Simulation summary

- GaScYN$_3$ [#107]: PET-OMAD-S (machine-learned potential) (remark: without LO-TO splitting) highest phonon wavenumber at q = 0 (without LO–TO splitting) 609 cm-1
- Sc$_2$YN$_3$ [#139], +2.4% biaxial strain in the (001) plane: BLYP total energy per atom referenced to zero strain 14.61 meV per atom, mean in-plane stress σ$_∥$ (positive = tensile) 7.272 GPa
- ZrIn$_2$PbO$_6$ [#155]: mBJ average electron effective mass 1.21 m₀
- RuBN$_2$ [#187]: rVV10 lowest q = 0 optical phonon frequency ν$_{opt}$ (minus sign if imaginary) -277.0 cm-1
- MgLi$_4$GeO$_4$ [#12]: LAK calculated smallest valence-to-conduction band gap at the same k-point 1.761 eV
- beta-BiI [C2/m], +1.5% uniaxial strain along [100]: DFT-LDA m$_h$* (harmonic average over directions) 0.733 m₀
- δ-MgB$_2$H$_8$, -1% biaxial strain in the (100) plane: r2SCAN meta-GGA total energy per atom referenced to zero strain 0.268 meV per atom, mean in-plane stress σ$_∥$ (positive = tensile) -0.387 GPa
- Ga$_5$InP$_3$As$_3$ [#6], +1% uniaxial strain along [001]: PBE0@PBE calculated smallest valence-to-conduction band gap at the same k-point 2.099 eV
- FeMn2ReO6 [P21/c]: r2SCAN meta-GGA maximum spin magnetic moment on a single atom 4.470 Bohr magnetons [experimental value: ordered moment 4.86 μB (for Fe, 1.5 K, neutron powder diffraction)]
- HgCd$_5$S$_5$Se [#156]: GGA-PBEsol ΔH$_f$ -0.53 eV per atom
- LaSbAl$_2$O$_6$ [#155]: GGA-PBE (remark: doubtful: it includes the strain energy of another functional's geometry) ΔH$_f$ -2.64 eV per atom
- NiAs$_2$ [#15], +1% uniaxial strain along [001]: PET-OMAD-S (machine-learned potential) lowest q = 0 optical phonon frequency ν$_{opt}$ (minus sign if imaginary) 16.79 cm-1
- Cu3Au-type InPt$_3$, +0.8% biaxial strain in the (111) plane: revPBE (remark: doubtful: it includes the strain energy of another functional's geometry) total energy per atom referenced to zero strain -7.887 meV per atom
- alpha-NaOH [#63], -1.5% uniaxial strain along [010]: DFT-LDA calculated smallest valence-to-conduction band gap at the same k-point 2.665 eV
- CsKWF6 [P42/mmc]: DFT-LDA total energy with respect to the F-43m-ordered phase -11.41 meV per atom
- vacancy-ordered double perovskite SnCs$_2$Cl$_6$: PET-MAD-S 1.6 (machine-learned potential) atomic volume 31.9 A^3/atom [experimental value: volume 30.77 Å³/atom (diffraction)]